Calculations on rhombohedral Hf₃WC₄ (hafnium tungsten carbide) (space group No. 166) with r²SCAN yield an E_f of -0.84 eV/atom.

Calculations on the (001) surface of Cs4Bi2O5 (space group Cmcm) with r2SCAN+rVV10 yield a surface energy σ of 0.32 J m⁻².

Calculations on Cs2LiAlAs2 (space group P-4m2) with r2SCAN+rVV10 yield an E_f of -0.74 eV/atom.

With r²SCAN, we obtain for hexagonal V₃AlC₂ (vanadium aluminum carbide) (space group No. 194) a shear modulus of 163 GPa and an elastic modulus (E) of 389 GPa.

With r²SCAN, we obtain for the (0001) surface of Hf4Sn2C3 (space group P-3m1) an E_vac − E_F of 5.17 eV.

Calculations on hexagonal La₂O₂S with r2SCAN+rVV10 yield a cell volume per atom of 19.7 Å3/atom. Experimentally, it has a volume of 19.70 Å³/atom (diffraction).

With r2SCAN+rVV10, we obtain for triclinic KSnF₃ (potassium tin fluoride) (space group No. 2) an E_f of -2.75 eV/atom.

Calculations on tetragonal Ga₂CaSr₂S₅F₂ (space group No. 119) with r2SCAN+rVV10 yield an E_f of -2.10 eV/atom.

With r²SCAN, we obtain for an isolated As impurity in monoclinic FeSi (iron silicide) (space group No. 12) an As solution energy E_sol of 0.35 eV, an As dissolution enthalpy under solute-saturated conditions of 0.46 eV, a ΔV_rel(As) of 3.2 Å3 and an enthalpy of solution at saturation relative to that from the pure element of 0.11 eV.

With r²SCAN, we obtain for a (112)-oriented orthorhombic intermetallic YMg₂Au surface (space group No. 63) a surface energy σ of 1.02 J m⁻².

With HSE, we obtain for rhombohedral Sc₂Al₂C₃ (scandium aluminum carbide) (space group No. 166) a theoretical E_g (direct) of 1.36 eV, a crystal density of 3.56 g/cm3 and an E_hull (compound itself excluded from the hull) of -45 meV atom⁻¹.

Calculations on trigonal Bi₃TeS₂ (space group No. 164) with r2SCAN+rVV10 yield a net spin moment of 0.00 μB per atom.